DFT results

Crystal; Symmetry; System; Functional; Remark; Result; experiment
lonsdaleite (carbon); P6₃/mmc, No. 194; -; revPBE; -; "G_VRH 507.8 GPa; Hill-averaged Young's modulus 1079 GPa; c11 1140 GPa; c12 88.04 GPa; c13 -0.62 GPa"; C (diamond, Fd-3m): shear modulus 535 GPa, Young's modulus 1000 GPa (298 K)
orthorhombic CaCdAsI; Pmm2, No. 25; at 1 GPa; AM05; -; volume 36.6 Å³/atom; -
trigonal Zn₆SeTe₅; P3̄m1, No. 164; -; GGA-PBEsol; -; mean density of states in a window of roughly ±0.4 eV centred on E_F 0.358 states/eV per atom; -
monoclinic Cs₂HfS₃; P2₁/m, No. 11; -2.25% uniaxial strain along [001], other dimensions held; GGA-PBEsol; -; effective mass of electrons 0.68 m0; -
rock salt vanadium carbide; -; -; PET-MAD-S 1.6 (machine-learned potential); -; bulk modulus 248 GPa; -
MnCo2NiAl4; Pmmm; P4/mmm order; GGA-PBE; -; net magnetization 0.12 Bohr magnetons per atom; -
orthorhombic CoAg₃; Pmm2, No. 25; -3% uniaxial strain along [100]; PET-OMat-S (machine-learned potential); -; volume 16.1 Å³/atom; -
alpha-quartz silica; -; -4.5% biaxial strain in the (0001) plane; GGA-PBEsol; -; volume 11.9 Å³/atom; unstrained SiO2 (P3121): volume 12.58 Å³/atom (diffraction)
tetragonal calcium zirconate; I4/mcm, No. 140; -; PW91; doubtful: it includes the strain energy of another functional's geometry; E − E(Pm3̄m) -111.0 meV per atom; -
Pb2ZrSnO6; Amm2; -2.25% biaxial strain in the (100) plane, other dimensions held; GGA-PBEsol; -; "hole effective mass m_h* harmonically averaged over directions 0.545 m0; avg. in-plane stress (+ = tension) -9.070 GPa"; -
tetragonal Ge₂SiN₄; I4̄2d, No. 122; -2.25% biaxial strain in the (100) plane, other dimensions held; GGA-PBEsol; -; "E(ε) − E(0) 16.68 meV per atom; avg. in-plane stress (+ = tension) -11.30 GPa"; -
LaOs3Sn2; P6/mmm; -; PET-OMat-S (machine-learned potential); without LO-TO splitting; highest Γ-point phonon frequency 240 cm⁻¹; -